δ-WN [P-6m2], (11-20) surface, 8.5 Å film by DFT-LDA → electron work function 4.57 eV [experiment: WN (phase not stated): work function = 5 eV]
PbSnS2 [R-3m], (10-10)-oriented surface, film thickness 4.8 Å by DFT (PBEsol) → electron affinity 4.07 eV
SnPtTe4, thin (110)-oriented layer, ≈11-Å-thick layer, film plane {100} in the underlying cubic frame, outermost Pt exchanged for Zr by DFT (PBEsol) → IP 4.89 eV
CaF2-type CoSi2, (110)-oriented surface, film thickness 9.4 Å by DFT (PBEsol) → electron work function 4.97 eV [experiment: CoSi2 (Fm-3m): work function = 4.4 eV (approximate mid-value of reported values)]
CsRbKCrF6 [F-43m] by HSE06 hybrid DFT → computed largest energy gap near the Fermi level 5.985 eV, computed ε(lowest unoccupied) − ε(highest occupied) 5.985 eV, highest spin moment of any atom 2.857 μB
MgMnO3 [R-3], neutral Li interstitial, 40-atom cell by r2SCAN meta-GGA (remark: doubtful) → total spin magnetic moment of the cell 0.004 μB, highest spin moment of any atom 2.851 μB
TiTaAl6 [P4/mmm], neutral point defect V_Al (next to 8 Al and 4 Ti), 32-atom supercell, elemental reference states by MACE-MPA-0 (machine-learned potential) → formation energy 2.16 eV
HfSnSi2O8 [I-4m2], point defect Al_Si (site 2 of 2), substituted fraction x = 1/6 by PET-OMat-S (machine-learned potential) → substitutional energy 1.81 eV
TiTaGeSi3 [C2] by DFT (PBEsol) → volume 14.5 Å³ per atom
β-Ga2O3 [C2/m] by DFT (PBE) (remark: doubtful: it includes the strain energy of another functional's geometry) → heat of formation -1.78 eV atom⁻¹ [experiment: formation enthalpy = -1089.1 kJ/mol (monoclinic, 298 K)]
Fe2AlO4 spinel, point defect Pb_Al, substituted fraction x = 1/4 by DFT (PBE) → DOS near E_F (about ±0.4 eV) 0.467 states/eV per atom, electron spin polarization in an energy window around E_F -74.15 %, total spin magnetic moment of the cell 35.18 μB, highest spin moment of any atom 3.840 μB
Ta2NbSi9C12 [P31m] by SevenNet-l3i5 (machine-learned potential) → polycrystalline transverse sound velocity 4.204 km s⁻¹, Debye characteristic temperature from elastic data 621.6 K
MgMoO4 [Cmcm] by SevenNet-l3i5 (machine-learned potential) → volume 13.9 Å³ per atom [experiment: MgMoO4 (C2/m): volume = 13.23 Å³/atom (293 K, diffraction)]
Bi3SbS6, neutral point defect V_Bi (site 3 of 3) in a sheet, 30-atom supercell, elemental reference states by AM05 (remark: doubtful) → formation energy 2.88 eV
MgHgSe2 [R3m], Br substituting for Se (next to 1 Hg and 3 Mg), 1 in 14 by DFT (PBEsol) → substitutional energy 0.12 eV
ordered Mg0.25Cd0.75O [Cm], (010)-oriented surface, film thickness 5.3 Å by DFT (PBE) → specific surface energy 0.82 J/m²